Sn3Si5 [I-42m], Sb substituting for Sn (site 2 of 2), 1 in 15
functional: GGA-PBEsol
remark: doubtful
ΔE_sub: 0.70 eV

Ca3Pt2In3(10-10) [#189], slab thickness = 12.7 Å
functional: HSEsol
remark: doubtful
DOS near E_F (about ±0.2 eV): 0.438 states/eV per atom

YWN3 [C2/m], (010) surface, 3.6 Å film
functional: HSE12s
computed lowest direct band-gap energy E_dir: 2.006 eV

cubic MgO2, substitutional Ag impurity at the Mg site, 1 of 16 replaced
functional: sX-LDA
computed largest E_g near the Fermi energy: 3.929 eV
computed energy gap between occupied and unoccupied states: 1.151 eV
cell spin magnetic moment: 1 μB
maximum site-projected spin moment: 0.429 μB
lab value: MgO2 (Pa-3): optical gap = 4.41 eV (nanostructure, UV-Vis absorption)